La2Pd2Ge in C2/c, (31-1) slab; r²SCAN; work function: 3.27 eV
Hf24CrGe15 in Imm2; r²SCAN; density: 11.98 g/cm³; energy above competing phases: 41 meV/atom; cohesive energy: 6.05 eV/atom; states at Fermi level: 0.60 per eV per atom
orthorhombic perovskite calcium iridate, (121) slab; r²SCAN; surface energy: 1.53 J/m2
hexagonal molybdenum disilicide; DD-RSH-CAM with spin-orbit coupling; calculated band gap: 0.36 eV
BaZrTe3 in Pnma, (101) slab; HSE06, as a correction to r2SCAN+rVV10; ionisation energy by HSE06: 4.73 eV; electron affinity by HSE06: 4.41 eV
PbCu2O2 in C2/c; r²SCAN; bulk modulus: 59 GPa
RbGaSe2 in C2/c; a learned potential, on slabs that it relaxed and DFT didn't; mean surface energy of the equilibrium shape, from slabs that a learned potential relaxed and DFT didn't: 0.23 J/m²; share of the equilibrium shape on its main form of face, from slabs that a learned potential relaxed and DFT didn't: 47 %; flatness of the equilibrium shape, from slabs that a learned potential relaxed and DFT didn't: 1.03; elongation of the equilibrium shape, from slabs that a learned potential relaxed and DFT didn't: 2.66; sphericity of the equilibrium shape, from slabs that a learned potential relaxed and DFT didn't: 0.823
La2Sc2O5 in Imma, (031) surface; r²SCAN; work function: 2.94 eV
monoclinic gallium oxide, no spin; r2SCAN+U; density: 5.93 g/cm³; vs lab value: Ga2O3 (beta, C2/m): density 5.88 g/cm³
ErNb2Fe9 in R-3m, (01-12) slab; r²SCAN; surface energy: 2.39 J/m2
Sc16Cu32AuGa15 in Im-3m, no spin; r²SCAN; density: 7.17 g/cm³; cohesive energy: 4.07 eV/atom; states at Fermi level: 0.358 per eV per atom
Ni6InTe2 in I4mm; r2SCAN+rVV10; volume: 14.9 Å³/atom
BaLa2O4 in Fd-3m, Sr atom occupying a La lattice site; r2SCAN, against HSE06's band edges; defect's acceptor level, above the valence-band top: 0.82 eV; defect's deepest level, from the nearer band edge: 0.82 eV
La3CuSiS7 in P63; r²SCAN; volume: 22.6 Å³/atom
cesium tellurate in Pnma, (011) slab; r2SCAN+rVV10; surface energy: 0.35 J/m2
Li2HfN2 in P-3m1; r²SCAN; shear modulus: 129 GPa; Young's modulus: 298 GPa
LiCuIn2Te4 in I-4; HSEsol; calculated band gap: 1.59 eV
LaMg4Ag2 in P4_2/mnm; r2SCAN+rVV10; shear modulus: 23 GPa; Young's modulus: 61 GPa
Ac2Ni2Cl in R-3m; r2SCAN+rVV10 (remark: the magnetic order is undecided); largest atomic moment: 0.18 μB; magnetisation: 0.03 T; size of the spin polarisation at Fermi level: 28 %; lead of parallel spins over the best other order: 0.0 meV per magnetic atom
AgCuCdSnSe4 in I-4, (112) slab; r²SCAN; surface energy: 0.43 J/m2
Ta2ReSeS5 in Cm; r²SCAN; shear modulus: 27 GPa; Young's modulus: 66 GPa
Zr4PtGa in P4/mcc, (210) slab; r²SCAN (remark: perhaps lowered by a distortion); surface energy: 1.92 J/m2
Mg2InTaO6 in R3; a hybrid's calculation of manganese's light (HSE06 ΔSCF on r2SCAN+U's structure, scaled to measurement); energy of Mn²⁺'s emission: 1.834 eV
Cu2GaAlTe4 in I-4, Cu-site vacancy; a hydrogen-like model (on r2SCAN+rVV10's band mass) (remark: a hydrogen-like estimate); defect's acceptor level by HSE06, above the valence-band top: 0.04 eV; defect's deepest level by HSE06, from the nearer band edge: 0.04 eV